Within LDA, PtAs2 in C2/c is found to have a K_0 of 111 GPa. Experimentally, PtAs2 (cubic pyrite, Pa-3) has a bulk modulus of 224 GPa (powder, synchrotron X-ray diffraction in diamond anvil cell).

Within MACE-MPA-0 (machine-learned potential), Cs2CaCd2Te4 in C2/m is found to have a K_0 of 15 GPa.

Within SevenNet-0 (machine-learned potential), cubic VNi5 in F-43m, cubic is found to have a K_0 of 172 GPa.

tetragonal BeHgGe2As4 in I-42m, tetragonal was studied in PET-OMat-S (machine-learned potential), where its K_0 equals 60 GPa.

Within optB88-vdW, cubic TiMnRhPb in F-43m, cubic is found to have a K_0 of 169 GPa.

trigonal SrCaAu2Sn2 in P-3m1, trigonal was studied in SevenNet-0 (machine-learned potential), where its K_0 equals 50 GPa.

tetragonal NbPd in P4/mmm, tetragonal was studied in PET-OMAD-S (machine-learned potential), where its K_0 equals 184 GPa.

Within PBEsol, Ti4PAsBiSb in P2/m is found to have a K_0 of 109 GPa.

monoclinic Co2Ir2Ni in Cm, monoclinic was studied in PBEsol, where its K_0 equals 282 GPa.

Within PET-MAD-S 1.6 (machine-learned potential), rhombohedral In2GaAl2N5 in R3m, rhombohedral is found to have a K_0 of 172 GPa.

tetragonal Fe6AlGaSi4 in I4/mmm, tetragonal was studied in HSE06, where its K_0 equals 259 GPa.

Within PBEsol, tetragonal InGa3Sb4 in I-42m, tetragonal is found to have a K_0 of 49 GPa.